Computed values

Q: What does hybrid DFT (HSE06) give for PbSi8C [R3m, #160]?
A: The volume is 20 Å³ per atom.

Task: estimate the Stillinger-Weber (force field) result for CdHgZn2Se4 [I-4, #82].
Answer: volume 25 Å³ per atom

Q: What does vdW-DF2 give for AcSBr [P4/nmm, #129] (uniaxial strain ε = +2.4% along [001])?
A: The volume is 35 Å³ per atom.

Q: What does DFT (r2SCAN) give for Y2SnSe [R-3m, #166]?
A: The volume is 27 Å³ per atom.

Task: estimate the DFT (PBEsol) result for KNa2H3 [Immm, #71].
Answer: volume 17 Å³ per atom

Q: What does r2SCAN+D3(BJ) give for Sb4Se3 [Pnma, #62] (at 1.5 GPa)?
A: The volume is 30 Å³ per atom.

Task: estimate the DFT (r2SCAN) result for HfTa2C3 [P-3m1, #164].
Answer: volume 14 Å³ per atom

Task: estimate the MACE-MPA-0 (machine-learned potential) result for copper germanium sulfide (Cu2GeS3) [Imm2, #44] (uniaxial strain ε = -2.25% along [010]).
Answer: volume 18 Å³ per atom

Task: estimate the EAM (force field) result for hexagonal close-packed ruthenium (uniaxial strain ε = +2% along [1-100]).
Answer: volume 14 Å³ per atom
Experiment gives unstrained Ru (P63/mmc) a volume of 13.55 Å³/atom (diffraction).

Q: What does DFT (r2SCAN) give for TiCu2Ga [Fm-3m, #225]?
A: The volume is 13 Å³ per atom.

Task: estimate the r2SCAN+SOC result for WC-type niobium nitride [P-6m2, #187].
Answer: volume 11 Å³ per atom
In the lab, NbN (P-6m2) shows a volume of 10.44 Å³/atom (diffraction).

Task: estimate the DFT (PBEsol) result for indium sulfide (In2S3) [C2/m, #12].
Answer: volume 23 Å³ per atom
Experimentally, In2S3 (R-3c) has a volume of 21.83 Å³/atom (diffraction).

Task: estimate the AM05 result for Hf2InN [R-3m, #166].
Answer: volume 16 Å³ per atom

Task: estimate the hybrid DFT (HSE06) result for GeSi5C2 [Pmm2, #25] (uniaxial strain ε = +1.2% along [100]).
Answer: volume 15 Å³ per atom

Q: What does PET-OMAD-S (machine-learned potential) give for AgAu [Pmma, #51]?
A: The volume is 17 Å³ per atom.

Q: What does DFT (PBEsol) give for BaSrTe2 [R3m, #160]?
A: The volume is 39 Å³ per atom.

Task: estimate the DFT (PBEsol) result for PbLaS2F [P4/nmm].
Answer: volume 23 Å³ per atom

Q: What does MACE-MPA-0 (machine-learned potential) give for NaSrTlCl6 [P312, #149]?
A: The volume is 31 Å³ per atom.

Q: What does HSEsol give for Mg2HgZn3Te6 [P3m1]?
A: The volume is 31 Å³ per atom.

Task: estimate the CAM-B3LYP result for AcAgOSe [P4/nmm, #129].
Answer: volume 22 Å³ per atom

Task: estimate the rVV10 result for PdSiS3 [C2/m].
Answer: volume 21 Å³ per atom

Q: What does DFT (PBEsol) give for TiIrHgAl [F-43m, #216]?
A: The volume is 16 Å³ per atom.

Q: What does SevenNet-0 (machine-learned potential) give for ZnLaNi2As2 [P-3m1, #164]?
A: The volume is 17 Å³ per atom.

Q: What does DFT (PBEsol) give for LiNbCu4 [F-43m, #216]?
A: The volume is 13 Å³ per atom.

Q: What does PET-OMat-S (machine-learned potential) give for CsMgI3 [P63/mmc]?
A: The volume is 44 Å³ per atom.

Q: What does SCAN+rVV10 give for TiCrN [P4/nmm, #129]?
A: The volume is 10 Å³ per atom.

Task: estimate the DFT (PBEsol) result for Y3Sc2InN6 [C2/m, #12] (uniaxial strain ε = +3.6% along [010]).
Answer: volume 13 Å³ per atom

Task: estimate the DFT (r2SCAN) result for In2CO [I-42d, #122].
Answer: volume 16 Å³ per atom

Q: What does DFT (PBEsol) give for CsScO2 [P6_3/mmc, #194]?
A: The volume is 16 Å³ per atom.

Q: What does DFT (r2SCAN) give for SrCaAg2 [Amm2, #38]?
A: The volume is 29 Å³ per atom.

Task: estimate the DFT (PBEsol) result for Ga2AlP2N [Cm, #8].
Answer: volume 17 Å³ per atom

Q: What does SOGGA give for Ta2NiIrPt2Zn2 [C222, #21] ((001) plane strained biaxially by +0.8%)?
A: The volume is 14 Å³ per atom.